DFT results

N12 run on β-cristobalite SiO2 (I-42d) (remark: without LO-TO splitting) finished: ω_max(Γ) = 1190 cm^-1 [expt.: SiO2 (rutile (stishovite), P42/mnm): highest zone-centre phonon 967 cm⁻¹ (Raman scattering)]